Calculations on the (100) surface of Pt4Pd4Bi in I4/mmm (16.9 Å film) with HISS yield a calculated VBM–CBM gap of 0.0 eV.
Calculations on a (0001) surface slab of TaCo$_2$Ni (thickness ≈ 12 Å, indices referred to the ordered cell, Cu substituted for the outermost Co) with PBEsol yield a calculated VBM–CBM gap of 0.0 eV.
Calculations on a (100) surface slab of LaPtRhGe$_2$ (thickness ≈ 8 Å, indices referred to the ordered cell, Ni substituted for the outermost Pt) with PBEsol yield a calculated VBM–CBM gap of 0.0 eV.
With r2SCAN, we obtain for ordered GaTe$_{0.5}$Se$_{0.5}$ in P6$_3$mc a calculated VBM–CBM gap of 1.0 eV. Experimentally, GaTe0.5Se0.5 (alloy, monoclinic, C2/m) has a band gap of 1.8 eV (nanostructure, photoluminescence).
Calculations on Au$_2$AgZn in R$\bar{3}$m with vdW-DF-cx yield a calculated VBM–CBM gap of 0.0 eV.
Calculations on BaMg$_2$As$_2$ in I4/mmm with HISS+SOC yield a calculated VBM–CBM gap of 1.3 eV.
With PBEsol, we obtain for the (11-20) surface of W4C3 in R-3m (6.0 Å film) a calculated VBM–CBM gap of 0.0 eV.
With r2SCAN, we obtain for Ag$_2$GeS$_2$Te(010) in Imm2 (17.8 Å thick layer) a calculated VBM–CBM gap of 0.5 eV.
Calculations on a 2D sheet of TaSiTe in P4/nmm (3 monolayers) with rVV10 yield a calculated VBM–CBM gap of 0.0 eV.
Calculations on NiZn2Al6 in P-62m with r2SCAN+rVV10 yield a calculated VBM–CBM gap of 0.0 eV.
With r2SCAN+SOC, we obtain for HfAg(001) in P4/nmm (19.6 Å thick layer) a calculated VBM–CBM gap of 0.0 eV.
Calculations on Co$_4$Ni(001) in Immm (18.3 Å thick layer) with HSE06 yield a calculated VBM–CBM gap of 0.0 eV.
Calculations on Ir$_2$Si(100) in Pnma (13.1 Å thick layer) with HSEsol yield a calculated VBM–CBM gap of 0.0 eV.
With HSEsol, we obtain for Ga$_3$NP$_2$(100) in I$\bar{4}$m2 (3.6 Å thick layer) a calculated VBM–CBM gap of 1.9 eV.
With PBEsol, we obtain for PtSbSe in P3m1 a calculated VBM–CBM gap of 0.0 eV.
With HISS, we obtain for PdAg$_2$F$_5$(110) in C2/c (9.6 Å thick layer) a calculated VBM–CBM gap of 0.5 eV.
Calculations on Ca$_3$Au$_4$Ge$_2$(001) in C2/m (15.9 Å thick layer) with HSE06 yield a calculated VBM–CBM gap of 0.0 eV.
With LDA, we obtain for MgCd$_2$O$_3$(010) in Cc (5.2 Å thick layer) a calculated VBM–CBM gap of 1.3 eV.
Calculations on ordered In$_{0.5}$Ga$_{0.5}$Sb in I$\bar{4}$2d with HSE06 yield a calculated VBM–CBM gap of 0.5 eV. Experiment gives In0.5Ga0.5Sb (alloy, F-43m) a band gap of 0.43 eV.
Calculations on RuZn$_4$(110) in I4/m (17.7 Å thick layer) with HISS yield a calculated VBM–CBM gap of 0.0 eV.
With TM, we obtain for Hg$_2$SiTe$_4$(101) in I$\bar{4}$2m (11.1 Å thick layer) a calculated VBM–CBM gap of 1.3 eV.
With rVV10, we obtain for Hf$_2$TaSe$_3$Te$_3$ in P1 a calculated VBM–CBM gap of 0.0 eV.
Calculations on CoAg$_3$Cu$_2$(11$\bar{2}$0) in P3m1 (6.8 Å thick layer) with HSE06 yield a calculated VBM–CBM gap of 0.0 eV.
Calculations on Pd$_8$Au(100) in I4/mmm (16.5 Å thick layer) with HSE06 yield a calculated VBM–CBM gap of 0.0 eV.